Calculated properties

When Ni<sub>3</sub>Pt<sub>13</sub> [Amm2, #38] is calculated with r2SCAN, the Bader partial charge averaged over Ni sites is 0.55 e and the Bader partial charge averaged over Pt sites is -0.13 e. When Y<sub>3</sub>Ni<sub>2</sub>In<sub>4</sub> [P-6, #174] is calculated with r2SCAN, the colour parameter L* is 79, the CIELAB a* (+ red, − green) is 0.00, the CIELAB b* is 4 and the CIE 1976 a,b chroma is 4. When LiCaSi<sub>2</sub> [Pnma, #62] is calculated with r2SCAN, the V/N is 20 A^3/atom. Experiment gives LiCaSi2 (Pnma) a volume of 20.26 Å³/atom (diffraction). We ran r2SCAN on Y<sub>6</sub>Ru<sub>5</sub>Ga [Immm, #71] and found that its ε″ (interband, 0.5 eV) is 104, its ε″ (interband, 0.75 eV) is 64, its ε″ (interband, 1 eV) is 41, its ε″ (interband, 1.25 eV) is 24, its ε″ (interband, 1.5 eV) is 20 and its ε″ (interband, 2 eV) is 13. We ran r2SCAN on SrAg<sub>4</sub>Zn [P-6m2, #187] and found that its distance between the nearest silver and zinc atoms is 2.74 Å, its nearest-neighbour Ag–Ag distance is 2.78 Å and its distance between the nearest strontium and silver atoms is 3.33 Å. We ran r2SCAN+U on CrHfNbO<sub>6</sub> [P4<sub>2</sub>nm, #102] and found that its zz component of the Cr electric-field-gradient tensor in its principal axis system is 0.92 ×10²¹ V/m², its EFG asymmetry parameter η at the Cr site is 0.44, its magnitude of C<sub>Q</sub>(Cr) is 3.34 MHz, its highest-frequency Cr NQR line is 1.72 MHz, its zz component of the Hf electric-field-gradient tensor in its principal axis system is 15.7 ×10²¹ V/m² and its EFG asymmetry parameter η at the Hf site is 0.47. We ran r2SCAN on the 155Gd Mössbauer spectrum of BaGdNiFeO5 [P4mm] and found that its isomer shift δ at the Gd site referred to a source embedded in SmPd<sub>3</sub> is 0.55 mm/s, its quadrupole coupling eQV_zz at the Gd site is -0.75 mm/s, its zz component of the Gd electric-field-gradient tensor in its principal axis system is -1.70 ×10²¹ V/m² and its EFG asymmetry parameter η at the Gd site is 0.03. We ran r2SCAN+rVV10 on Sr<sub>3</sub>BiP [Pnma, #62] and found that its distance between the nearest strontium and phosphorus atoms is 2.96 Å and its distance between the nearest strontium and bismuth atoms is 3.37 Å.